{"compound": "Zn3Ni2Ba", "space_group": "Cmcm", "method": "PBEsol", "volume [Å³ per atom]": 17.3}
{"compound": "La2Pd2ZnSn", "space_group": "Pmc21", "method": "PBEsol", "volume [Å³ per atom]": 22.2}
{"compound": "Li4SeO5", "space_group": "C2/c", "method": "SevenNet-l3i5 (machine-learned potential)", "volume [Å³ per atom]": 10.1}
{"compound": "NiTi2P", "space_group": "P2_1/m", "method": "N12", "volume [Å³ per atom]": 13.3}
{"compound": "Zn5NbZr4", "space_group": "P4/mmm", "method": "r²SCAN", "volume [Å³ per atom]": 17.9}
{"compound": "SnBaO3", "space_group": "R-3", "observed": "SnBaO3 (Pm-3m): volume 13.87 Å³/atom (diffraction)", "method": "HSE06", "volume [Å³ per atom]": 16.1}
{"compound": "SnTaS2Se2", "space_group": "P-1", "method": "r2SCAN+D3(BJ)", "volume [Å³ per atom]": 23.7}
{"compound": "TiNiSi-type SnPdLa", "method": "PET-MAD-S 1.6 (machine-learned potential)", "volume [Å³ per atom]": 24.5}
{"compound": "AgMgKSe2", "space_group": "P2/c", "method": "r²SCAN", "volume [Å³ per atom]": 27.8}
{"compound": "Pb2SeTe", "space_group": "I41/amd", "method": "PET-OMat-S (machine-learned potential)", "volume [Å³ per atom]": 32.8}
{"compound": "PtRuP", "space_group": "F-43m", "method": "PET-MAD-S 1.6 (machine-learned potential)", "volume [Å³ per atom]": 14.5}
{"compound": "SrSO3", "space_group": "P2_1/m", "method": "MACE-MPA-0+D3(BJ) (machine-learned potential)", "volume [Å³ per atom]": 14.7}
{"compound": "Hf2ZrTiSe8", "space_group": "C2/m", "method": "r2SCAN+D3(BJ)", "volume [Å³ per atom]": 25.1}
{"compound": "InMg2NaSe4", "space_group": "Ama2", "method": "PBEsol", "volume [Å³ per atom]": 28.1}
{"compound": "WNb2Se6", "space_group": "C2/m", "method": "r2SCAN+D3(BJ)", "volume [Å³ per atom]": 21.8}
{"compound": "La4PS3", "space_group": "I4/mmm", "method": "SevenNet-l3i5 (machine-learned potential)", "volume [Å³ per atom]": 26.0}